First-principles data

[AFQMC on the volume (with the RPA's size correction and r2SCAN's curve)] reidite (O4SiZr) [#88]: AFQMC equilibrium volume = 9.77 Å³ per atom, auxiliary-field QMC bulk modulus B = 249 GPa; vs experiment: volume = 10.09 Å³/atom (diffraction); O4SiZr (zircon, I41/amd): bulk modulus = 223.9 GPa (298 K, adiabatic)
[r2SCAN+rVV10] Au2SbSe3 [P1]: volume = 25 Å³ per atom
[DFT-r2SCAN] Ge6Rh7Y4 [#229]: ΔE_f = -1.0 eV/atom
[DFT-r2SCAN] AlFe3NbSc [#160]: total magnetic moment per atom = 0.0 μ_B/atom
[r2SCAN+U] CrRh3O6 [Pc]: computed electronic band gap = 1.4 eV
[r2SCAN+rVV10] AgGeSiTe4 [#13]: volume = 31 Å³ per atom
[DFT-r2SCAN] CuO5Sr4 [#12]: volume = 18 Å³ per atom
[DFT-r2SCAN] Ga2Mn9SiTi6 [#164] (remark: the magnetic order is undecided): total magnetic moment per atom = 0.1 μ_B/atom
[DFT-r2SCAN] NaLiRuNbO6 [Pc]: volume = 11 Å³ per atom
[DFT-r2SCAN] AgAlTi2O6 [C2/m]: ΔE_f = -2.8 eV/atom
[r2SCAN+rVV10] NpPd2Sb [#11]: ΔE_f = -0.7 eV/atom
[PBEsol+DMFT at 600 K, paramagnetic] BeS3V [#20], double counting: following, bands: pbesol, kelvin: 600: DMFT bandgap E_g in the PM phase = 0.4 eV, maximum persistent local magnetic moment along one axis in the paramagnetic state (DMFT) = 1.20 Bohr magnetons, maximum DMFT instantaneous local moment √⟨m_z²⟩ = 1.92 Bohr magnetons
[r2SCAN+rVV10] Ag3As2 [#123]: ΔE_f = 0.1 eV/atom
[DFT-r2SCAN] Al2B6Cr4NiTc2 [#65]: bulk modulus B = 240 GPa
[DFT-HSE06] BaSc2Se4 [#10]: computed smallest direct gap = 1.55 eV
[DFT-r2SCAN] Cd3IrO6 [R-3]: ΔE_f = -1.0 eV/atom
[DFT-r2SCAN] Au2Ta [#139]: calculated density = 18.13 g/cm^3, energy relative to competing phases = 6 meV/atom, cohesion energy = 5.03 eV/atom, N(E_F) = 0.41 per eV per atom
[GW (G0W0 from r2SCAN)] defect chalcopyrite CdGa2Te4, start: r²SCAN: computed electronic band gap = 2.2 eV
[DFT-r2SCAN] Ni7B [Cmcm]: energy relative to competing phases = 84 meV/atom, cohesion energy = 4.88 eV/atom, N(E_F) = 1.07 per eV per atom
[r2SCAN+rVV10] HfP2Se6 [C2]: volume = 27 Å³ per atom
[DFT-r2SCAN] B3NO3 [#8]: calculated density = 2.12 g/cm^3, energy relative to competing phases = 61 meV/atom, cohesion energy = 6.70 eV/atom
[r2SCAN+rVV10] As2TeZr2 [#62]: ΔE_f = -1.1 eV/atom
[DFT-r2SCAN] B4Mo4Rh [#47]: volume = 11 Å³ per atom
[DFT-r2SCAN] Co4Fe3In [#229]: volume = 12 Å³ per atom
[DFT-r2SCAN] B2CoOs4Sc2W [#10]: total magnetic moment per atom = 0.0 μ_B/atom
[DFT-r2SCAN] BIr5RuScSn [#44]: ΔE_f = -0.4 eV/atom
[r2SCAN+rVV10] Ga3S7 [#7]: calculated density = 3.12 g/cm^3, energy relative to competing phases = 31 meV/atom, cohesion energy = 3.64 eV/atom
[r2SCAN+rVV10] claudetite (As2O3) [P21/c], (010) surface: E_vac − E_VBM = 6.3 eV
[DFT-r2SCAN] Mn2NTi3 [#155], (02-21)-oriented surface: surface energy = 2.2 J m⁻²
[DFT-r2SCAN] Ga2MoO5 [#58]: calculated density = 5.16 g/cm^3, energy relative to competing phases = 85 meV/atom, cohesion energy = 5.20 eV/atom
[DFT-r2SCAN] Al2S5SrZn [#33]: volume = 23 Å³ per atom
[r2SCAN+rVV10] AlAs3In2 [#119]: bulk modulus B = 66 GPa